First-principles data

At the DFT-HSE06 level, a (100)-oriented Mo4W4Ta surface [No. 139] (4.7 Å film) shows a work function of 3.81 eV. At the DFT-PBEsol level, the (010) surface of Mg5VO6 [C2/m] (13.4 Å film) shows a work function of 3.53 eV. At the DFT-HSE06 level, a (11-20)-oriented CuPd surface [No. 166] (9.4 Å film) shows a work function of 4.62 eV. According to DFT-HSE06, the (001) surface of Zr2AuC [Cmcm] (4.7 Å film) has a work function of 3.51 eV. At the DFT-r2SCAN level, the (001) surface of HfTi4N4 [I4/m] (8.4 Å film) shows a work function of 2.76 eV. At the DFT-r2SCAN level, a film with its surfaces parallel to the (001) planes of Bi2GaIn6 (about 8 Å thick (on the ordered crystal's own axes), with Mg for the outermost In) shows a work function of 3.55 eV. At the DFT (LDA) level, the (100) surface of ScInN2 [Pmma] (11.3 Å film) shows a work function of 4.18 eV. According to DFT-PBEsol, a (110)-oriented Cu2FeSc8 surface [No. 12] (8.9 Å film) has a work function of 3.26 eV. According to DFT (LDA), a (100)-oriented CoZr2Sc surface [No. 62] (15.4 Å film) has a work function of 3.73 eV. According to DFT (LDA), a (110)-oriented iron disilicide surface [No. 123] (7.6 Å film) has a work function of 5.10 eV. In experiments on FeSi2 (Cmce), the work function is 4.7 eV (film, ultraviolet photoelectron spectroscopy). According to DFT-r2SCAN, a (110)-oriented GaCoFeSi surface [No. 216] (5.9 Å film) (remark: doubtful: the cells may be in different spin or electronic states, so their differences needn't come from the stated change) has a work function of 4.92 eV. At the DFT-r2SCAN level, the (100) surface of Zr2AlSi2 [Immm] (3.9 Å film) shows a work function of 4.45 eV. At the MS0 level, the (10-10) surface of Mg3Y2Au4 [P-3m1] (4.1 Å film) shows a work function of 3.11 eV. According to HSEsol, a (001)-oriented Al6NbTi5 surface [No. 71] (17.8 Å film) has a work function of 4.09 eV. At the DFT-PBEsol level, the (110) surface of BaY2Ag3 [P4/mmm] (7.9 Å film) shows a work function of 2.91 eV. At the DFT-PBEsol level, a film with its surfaces parallel to the (110) planes of Al3Rh2Nb (about 8 Å thick (on the ordered crystal's own axes), with Cu for the outermost Al) shows a work function of 4.62 eV. According to vdW-DF-cx, a (010) film of LaIrAl (about 8 Å thick (on the ordered crystal's own axes)) has a work function of 2.74 eV. At the DFT-r2SCAN level, a (100)-oriented PdCa2H4 surface [No. 139] (5.3 Å film) (remark: doubtful) shows a work function of 3.47 eV. According to DFT-HSE06, a (001)-oriented AgCo4Se8 surface [No. 216] (5.0 Å film) has a work function of 5.30 eV. According to DFT (LDA), a (010)-oriented InZr5 surface [No. 65] (6.8 Å film) has a work function of 4.22 eV. At the DFT (LDA) level, a (11-20)-oriented AlZn2PtY4 surface [No. 166] (9.9 Å film) shows a work function of 2.91 eV. At the optPBE-vdW level, the (001) surface of TaPd2 [I4/mmm] (12.5 Å film) shows a work function of 5.24 eV. At the DFT-PBEsol level, the (11-20) surface of FrCrSe2 [R3m] (3.9 Å film) shows a work function of 3.05 eV. According to DFT-r2SCAN, a film with its surfaces parallel to the (010) planes of Al2Cu2Ni (about 7 Å thick ({001} on the underlying tetragonal axes), with Sn for the outermost Al) has a work function of 4.46 eV.